DFT results

| Crystal | Space group | Theory | Atomic volume [Å3/atom] | observed |
|---|---|---|---|---|
| green phase BaTm2CuO5 | - | DFT (r2SCAN) | 13 | volume 13.39 Å³/atom (diffraction) |
| TlInNpCl6 | P42nm, tetragonal | r²SCAN+rVV10 | 35 | - |
| LaPtSb | P63/mmc | r²SCAN+rVV10 | 25 | - |
| CeNi5Si2 | Immm, orthorhombic | DFT (r2SCAN) | 13 | - |